orthorhombic NbTi3O8 in #25, point defect N_O (site 2 of 6), 1 out of 16; DFT-PBEsol; N(E) within ~0.4 eV of EF 0.276 states/eV per atom
tetragonal TiPd5Sb in #123; DFT-HSE06; N(E) within ~0.4 eV of EF 0.388 states/eV per atom
monoclinic Mo2Ru2CN in #6; r²SCAN-L; N(E) within ~0.4 eV of EF 0.622 states/eV per atom
NbIr in Pmma, Pt substituting for Nb (site 2 of 2), 1 in 12; DFT-r2SCAN; N(E) within ~0.4 eV of EF 0.704 states/eV per atom
orthorhombic copper monoselenide, point defect Br_Se (4-fold site), 1 out of 18; DFT-PBEsol; N(E) within ~0.4 eV of EF 0.422 states/eV per atom
monoclinic W3VS5Se3 in #6, neutral point defect W_Se (site 3 of 3), 24 atoms per supercell; optPBE-vdW; N(E) within ~0.4 eV of EF 0.094 states/eV per atom
Ti2InS in R-3m; DFT-r2SCAN; N(E) within ~0.4 eV of EF 0.805 states/eV per atom
tetragonal La2InSi2 in #127, neutral point defect La_In, 30 atoms per supercell; DFT-HSE06; N(E) within ~0.4 eV of EF 0.391 states/eV per atom
MnFeNi2 in P4/mmm; optPBE-vdW; N(E) within ~0.4 eV of EF 1.055 states/eV per atom; largest local spin magnetic moment μ_spin 2.768 Bohr magnetons
trigonal TaSn2SSe5 in #156, neutral point defect S_Se (site 5 of 5), 36 atoms per supercell; HSE06+D3(BJ); N(E) within ~0.4 eV of EF 0.199 states/eV per atom
cubic silver orthoarsenate in #218, point defect Ta_As, 1 out of 4; vdW-DF3-opt1; N(E) within ~0.4 eV of EF 0.296 states/eV per atom
monoclinic In6N2P3Sb in #6, point defect Si_P (site 2 of 3), 1 out of 6; HISS; N(E) within ~0.4 eV of EF 0.113 states/eV per atom
TaNbMoP3 in P3m1, Te substituting for P (next to 3 Nb and 3 Ta), 1 in 12; optB86b-vdW; N(E) within ~0.4 eV of EF 0.393 states/eV per atom
L12-ordered CrPt3; DFT-PBEsol; N(E) within ~0.4 eV of EF 1.096 states/eV per atom; spin polarisation of the electronic states near the Fermi level 59.49 %; largest local spin magnetic moment μ_spin 2.664 Bohr magnetons; magnetocrystalline anisotropy energy E_MCA (positive favors an easy axis) 0.000 meV per atom; volumetric magnetocrystalline anisotropy Kmc (positive for easy axis, negative for easy plane) 0.000 MJ/m³; orbital magnetic moment μL of the most magnetic species 0.145 Bohr magnetons; vs expt.: ordered moment 2.88 μB (for Cr, polarized neutron diffraction)
monoclinic tungsten diphosphide in #12; rSCAN; N(E) within ~0.4 eV of EF 0.296 states/eV per atom
body-centered cubic vanadium metal, point defect Sn_V, 1 out of 32; DFT (LDA); N(E) within ~0.4 eV of EF 1.497 states/eV per atom
orthorhombic NiCu5Al6 in #65, neutral point defect V_Cu (site 2 of 3), 36 atoms per supercell; optB86b-vdW; N(E) within ~0.4 eV of EF 0.237 states/eV per atom
hexagonal SrMg6Au4 in #187, neutral point defect O_i, 33 atoms per supercell; r²SCAN+D3(BJ); N(E) within ~0.4 eV of EF 0.372 states/eV per atom
Cu4SnSb in F-43m; BEEF-vdW; N(E) within ~0.4 eV of EF 0.330 states/eV per atom
rhombohedral Sc2Pd4ZnIn in #166; GAM; N(E) within ~0.4 eV of EF 0.589 states/eV per atom
HfGa7 in Fm-3m, Sn substituting for Ga (next to 12 Ga), 1 in 28; DFT-r2SCAN; N(E) within ~0.4 eV of EF 0.453 states/eV per atom
Mg3Y3AgCuZn in P-6, neutral Zn interstitial, 27-atom cell; DFT-r2SCAN (remark: doubtful: a label or description may not fit the structure that was computed); N(E) within ~0.4 eV of EF 0.680 states/eV per atom
tetragonal CaScSb in #129; DFT-r2SCAN; N(E) within ~0.4 eV of EF 0.815 states/eV per atom
SrCu2Al3 in P6/mmm; vdW-DF3-opt1 (remark: doubtful); N(E) within ~0.4 eV of EF 0.338 states/eV per atom
CoAl11 in P-3m1, neutral B interstitial, 48-atom cell; DFT (LDA); N(E) within ~0.4 eV of EF 0.490 states/eV per atom; largest local spin magnetic moment μ_spin 0.000 Bohr magnetons
Ti2Mn2Rh2GaAl in P-4m2, neutral Rh-on-Ti antisite (site 2 of 2), 32-atom cell; DFT-PBEsol; N(E) within ~0.4 eV of EF 0.846 states/eV per atom; spin polarisation of the electronic states near the Fermi level -49.75 %; net spin magnetisation per cell 6.462 Bohr magnetons; largest local spin magnetic moment μ_spin 1.629 Bohr magnetons
hexagonal HfZrPd4In2 in #187, neutral point defect Zr_i, 32 atoms per supercell; DFT-r2SCAN; N(E) within ~0.4 eV of EF 0.507 states/eV per atom
tetragonal Nb4GaGe in #124; vdW-DF2; N(E) within ~0.4 eV of EF 0.717 states/eV per atom
tetragonal SrPdZnGe2 in #119; rVV10; N(E) within ~0.4 eV of EF 0.342 states/eV per atom
orthorhombic Sr2Au4Zn3Ga in #21; AM05; N(E) within ~0.4 eV of EF 0.407 states/eV per atom
ZrIr2Ni in P4/mmm, Hf substituting for Zr, 12.5% Hf; MS1; N(E) within ~0.4 eV of EF 0.728 states/eV per atom
monoclinic Y6AsS5 in #12; DFT-HSE06; N(E) within ~0.4 eV of EF 0.350 states/eV per atom